First-principles data

crystal & symmetry & system & expt. & theory & remark & result \\
\hline
B2 CoFe & Pm-3m & (110) surface, 11.9 Å film & - & GGA-PBEsol & - & density of electronic states g(E) within roughly 0.2 eV on either side of the Fermi level 0.682 states/eV per atom; spin polarization near the Fermi level -52.08 %; maximum spin magnetic moment on a single atom 2.832 μ_B \\
YNiAl & P-62m & (10-10) surface, 6.0 Å film & - & GGA-PBE & - & work function 2.92 eV \\
PbRuO$_4$ & P$\bar{4}$2$_1$m & - & - & LDA & doubtful: it includes the strain energy of another functional's geometry & formation enthalpy -1.27 eV/atom \\
rutile SnO$_2$ & - & neutral point defect H$_\text{i}$, 24-atom simulation cell, Sn-rich chemical potentials & - & PET-OMat-S (machine-learned potential) & - & formation enthalpy 0.23 eV \\
SnOS & P2$_1$3 & - & SnOS (phase not stated): density = 5.31 g/cm³ (experimental, not X-ray) & GGA-PBEsol & - & unit-cell parameter a 5.728 angstrom; calculated density 5.894 g cm⁻³; average distance from each atom to its closest neighbor 2.296 angstrom; minimum nearest-neighbour distance 2.115 angstrom \\
Au & - & - & plasma energy = 9.03 eV & GGA-PBEsol & - & density of electronic states g(E) within roughly 0.4 eV on either side of the Fermi level 0.321 states/eV per atom; polarization-averaged intraband plasma energy 8.935 eV; orientation-averaged ρλ product 8.353 10⁻¹⁶ Ω m² \\
TiVO$_4$ & Cmmm & - & - & GGA-PBE & - & formation enthalpy -2.66 eV/atom \\
(100)-oriented CoAg$_2$Cu surface & Ama2 & film thickness 6.5 Å & - & SevenNet-l3i5 (machine-learned potential) & - & γ$_{surf}$ 0.90 J m-2 \\
GaS & R$\bar{3}$m & isolated sheet, 3-layer & - & vdW-DF-C09 & - & electron affinity χ 3.77 eV \\
(11$\bar{2}$0)-oriented LiNbS$_3$ surface & R$\bar{3}$ & film thickness 12.3 Å & - & GGA-PBEsol & - & electron affinity χ 5.24 eV \\
In$_3$GaP$_4$ & R3m & - & - & GGA-PBEsol & - & formation enthalpy -0.23 eV/atom \\
CuAuSn & - & (001)-oriented film, t ≈ 13 Å, outermost Sn atoms replaced with Sb & - & WC & doubtful & density of electronic states g(E) within roughly 0.2 eV on either side of the Fermi level 0.502 states/eV per atom \\
Li$_4$C$_2$PN$_3$ & Amm2 & - & - & GGA-PBE & - & computed energy band gap 2.24 eV \\
LaYAl$_2$O$_6$ & R32 & neutral point defect Al$_\text{La}$, 40-site supercell & - & GGA-PBEsol & - & mean outward relaxation of the nearest neighbours around the defect -0.486 angstrom; maximum host-atom displacement 0.486 angstrom \\
Ge$_3$Si$_3$N$_8$ & Pm & neutral point defect V$_\text{Si}$ (site 3 of 3), 28-site supercell & - & rSCAN & - & computed HOMO-LUMO energy gap ΔE$_{HL}$ 0.000 eV \\
(11$\bar{2}$0)-oriented InGaAs$_2$ surface & P3m1 & film thickness 10.4 Å & - & r2SCAN+rVV10 & - & valence band maximum below the vacuum level 5.27 eV \\
(100)-oriented Ni$_3$Sn surface & Pmmn & film thickness 8.6 Å & - & GGA-PBE & doubtful & density of electronic states g(E) within roughly 0.2 eV on either side of the Fermi level 1.020 states/eV per atom \\
A-type Y2O3 & P-3m1 & (0001) surface, 5.8 Å film & Y2O3 (Ia-3): electron affinity = 1.84 eV & HSE06@PBE & - & electron affinity χ 1.96 eV \\
(110)-oriented TaTiC$_2$ surface & P4/mmm & film thickness 11.0 Å & - & r²SCAN & doubtful: it includes the strain energy of another functional's geometry & γ$_{surf}$ 1.72 J m-2 \\
In$_2$Fe$_2$CSe & P4mm & - & - & GGA-PBEsol & - & unit-cell parameter a 3.572 angstrom; cell parameter along the c axis 8.139 angstrom \\
Zn$_3$TeN$_4$ & Pmn2$_1$ & - & - & PET-OMat-S (machine-learned potential) & - & Voigt–Reuss–Hill shear modulus 70.89 GPa; E$_{VRH}$ 180.1 GPa; frequency of the highest optical mode at Γ in the computed cell 651.8 cm⁻¹; ν$_H$ 0.270; speed of sound (longitudinal, polycrystalline) 6.094 km s⁻¹; transverse wave speed c$_T$ in a polycrystalline solid 3.419 km s⁻¹ \\
(11$\bar{2}$0)-oriented AuCuSnBi surface & P3m1 & film thickness 6.7 Å & - & r²SCAN & - & work function 4.53 eV \\
K$_3$ClI$_2$ & C2/m & neutral point defect V$_\text{Cl}$, biaxially strained by +2.4% in the (11$\bar{2}$0) plane (ordered-cell indices), supercell of 24 atoms, chemical potentials of the pure elements & - & r²SCAN & doubtful: it includes the strain energy of another functional's geometry & formation enthalpy 4.81 eV \\
Al$_2$O$_3$ & R3m & - & Al2O3 (phase not stated): band gap = 8.85 eV (perpendicular orientation) & HSE06@PBE & - & computed maximum gap around the Fermi energy 5.959 eV; computed HOMO-LUMO energy gap ΔE$_{HL}$ 5.959 eV \\
(11$\bar{2}$0)-oriented CaAl$_2$Ge$_2$ surface & P$\bar{3}$m1 & film thickness 6.3 Å & - & revPBE+D3(BJ) & - & computed energy band gap 0.00 eV \\
InGa2As3 & Cmc21 & (110) surface, 12.0 Å film & - & PBE+D3(BJ) & - & electron affinity χ 3.99 eV \\
orthorhombic GeS & - & isolated sheet, 2-layer & GeS (orthorhombic layered, Pnma): ionisation energy = 5.74 eV (XPS) & optB88-vdW & - & valence band maximum below the vacuum level 4.92 eV \\
Au$_3$MgZn$_2$ & P$\bar{3}$m1 & - & - & GGA-PBEsol & - & cell volume per atom 16.0 Å^3/atom \\
PbGePBr & Pmn21 & - & - & rev-vdW-DF2 & - & unit-cell parameter a 3.870 angstrom; lattice parameter b 11.46 angstrom; cell parameter along the c axis 4.619 angstrom; calculated density 6.336 g cm⁻³; average distance from each atom to its closest neighbor 2.655 angstrom; average interlayer spacing 11.46 angstrom \\
MgNi2O3 & P-3m1 & (10-10) surface, 5.1 Å film & - & GGA-PBEsol & doubtful & net spin moment 0.15 μ_B/atom \\
WSSe & Cm & - & WSSe (P3m1): optical gap = 1.84 eV (film, 1 layer, photoluminescence band centre) & HSE06@PBE & - & computed energy band gap 1.42 eV \\
HfZrGeSiO$_8$ & I$\bar{4}$ & - & - & LAK & doubtful: it includes the strain energy of another functional's geometry & mixing energy relative to Zr$_2$GeSiO$_8$ and Hf$_2$GeSiO$_8$ in the I$\bar{4}$ structure 1.075 meV/atom \\